DFT results

crystal	space group	system	functional	remark	result	experiment
Ru3Ir	Pmm2	+4.5% biaxial strain in the (001) plane, other dimensions held	GGA-PBEsol	doubtful	mean Fermi speed 4.766 10⁵ m/s	-
cubic nickel arsenide	Fm-3m	-	GGA-PBEsol	doubtful	mean Fermi speed 7.844 10⁵ m/s	-
LuIn3	Pm-3m	-	r²SCAN+D3(BJ)	-	mean Fermi speed 7.445 10⁵ m/s; arithmetic mean of the Voigt and Reuss shear moduli 29.29 GPa; Hill-averaged Young's modulus 76.33 GPa; C11 105.8 GPa; C12 44.09 GPa; C44 28.29 GPa	-
orthorhombic AlMo	Cmmm	on the lattice of TiMo	DFT-LDA	-	mean Fermi speed 5.129 10⁵ m/s	-
cubic rhenium trioxide	Pm-3m	+1.5% biaxial strain in the (110) plane	PW91	-	mean Fermi speed 8.396 10⁵ m/s	-
La3Sn	Pm-3m	-	PBE+D3(BJ)	doubtful	mean Fermi speed 3.197 10⁵ m/s	-
orthorhombic ordered In0.75Ga0.25	Cmmm	-3% biaxial strain in the (100) plane	GGA-PBE	doubtful	mean Fermi speed 11.10 10⁵ m/s	-
L11 NiCu	-	-	DFT-LDA	-	mean Fermi speed 3.567 10⁵ m/s; largest atomic spin magnetic moment 0.000 μ_B	-
hexagonal PtCu	P-6m2	-	GGA-PBEsol	-	mean Fermi speed 7.119 10⁵ m/s	-
cubic FeCo2Si	Fm-3m	+1% biaxial strain in the (001) plane	PW91	-	mean Fermi speed 2.412 10⁵ m/s; largest atomic spin magnetic moment 2.649 μ_B	unstrained FeCo2Si (L2_1 full Heusler, Fm-3m): ordered moment = 2.6 μB (for Fe, 300 K, XMCD at L2)
orthorhombic CoCuC2	Amm2	-	GGA-PBE	-	mean Fermi speed 2.288 10⁵ m/s; largest atomic spin magnetic moment 0.873 μ_B	-
B2 CuPd	-	-	rSCAN	-	mean Fermi speed 4.372 10⁵ m/s	-
orthorhombic SnGaGe2	Pmm2	on the lattice of SnSiGe2	GGA-PBEsol	-	mean Fermi speed 8.967 10⁵ m/s	-
MoSiC2	P3m1	+3% biaxial strain in the (10-10) plane, other dimensions held	WC	-	mean Fermi speed 3.313 10⁵ m/s	-
NiPd	Pm-3m	at 1.5 GPa	r²SCAN	-	mean Fermi speed 4.476 10⁵ m/s; spin polarisation in the vicinity of the Fermi level -75.06 %; largest atomic spin magnetic moment 0.939 μ_B	-
tetragonal copper antimony ditelluride	P-4m2	-	r²SCAN+D3(BJ)	doubtful	mean Fermi speed 6.572 10⁵ m/s	-
hexagonal ordered Hf0.5Zr0.5N	P-6m2	-	optB88-vdW	doubtful	mean Fermi speed 4.599 10⁵ m/s	-
hexagonal cobalt(II) selenide	P63/mmc	+1.5% uniaxial strain along [0001], other dimensions held	GGA-PBEsol	doubtful	mean Fermi speed 3.122 10⁵ m/s	-
AuCu3-type LaBi3	-	-	r²SCAN	doubtful	mean Fermi speed 8.480 10⁵ m/s	-
hexagonal close-packed rhodium metal	-	-	GGA-PBE	-	mean Fermi speed 3.879 10⁵ m/s; arithmetic mean of the Voigt and Reuss shear moduli 102.2 GPa; Hill-averaged Young's modulus 270.2 GPa; C11 419.3 GPa; C12 156.3 GPa; C13 172.5 GPa	Rh (fcc, Fm-3m): shear modulus = 150 GPa (293 K), Young's modulus = 379.06 GPa
tetragonal SnCdSe2	P4/mmm	+2.4% uniaxial strain along [001], other dimensions held	r²SCAN	doubtful	mean Fermi speed 6.950 10⁵ m/s	-
GaBNSb	Pmm2	at 6 GPa	SCAN	doubtful	mean Fermi speed 8.242 10⁵ m/s	-
hcp cobalt	P63/mmc	-	WC	doubtful	mean Fermi speed 3.559 10⁵ m/s	-
cubic FeRu	Pm-3m	-	GGA-PBEsol	-	mean Fermi speed 3.820 10⁵ m/s; spin polarisation in the vicinity of the Fermi level -15.54 %; largest atomic spin magnetic moment 2.501 μ_B; ΔE relative to P4/nmm 100.7 meV/atom	-
hexagonal manganese telluride	P63/mmc	+1.5% biaxial strain in the (11-20) plane	GGA-PBE	-	mean Fermi speed 3.330 10⁵ m/s; largest atomic spin magnetic moment 3.845 μ_B	MnTe (P63/mmc): ordered moment = 4.62 μB (for Mn, at 2 K, by neutron diffraction, on a single crystal)
tetragonal SbSe3	P4/mmm	-	r²SCAN	doubtful	mean Fermi speed 10.78 10⁵ m/s	-
hexagonal InSn	P63/mmc	+1% biaxial strain in the (11-20) plane	PBE+D3	doubtful	mean Fermi speed 10.93 10⁵ m/s	-
trigonal LaY	P3m1	+2.25% shear strain between [1-100] and [11-20]	r²SCAN	doubtful	mean Fermi speed 2.309 10⁵ m/s	-
cubic calcium disilicide	Fm-3m	-	revPBE	doubtful	mean Fermi speed 5.337 10⁵ m/s	-
Cu3Au-type TiPt3	-	-	GGA-PBEsol	-	mean Fermi speed 2.658 10⁵ m/s; arithmetic mean of the Voigt and Reuss shear moduli 125.8 GPa; Hill-averaged Young's modulus 326.3 GPa; C11 388.1 GPa; C12 207.5 GPa; C44 157.1 GPa	-
trigonal Ru2PtNi	P3m1	-0.5% biaxial strain in the (0001) plane	optB88-vdW	-	mean Fermi speed 3.092 10⁵ m/s; strain energy E_s 1.048 meV/atom; average in-plane normal stress (+ tensile, − compressive) -2.442 GPa	-
L12 TiPd3	-	-	DFT-LDA	-	mean Fermi speed 2.365 10⁵ m/s	-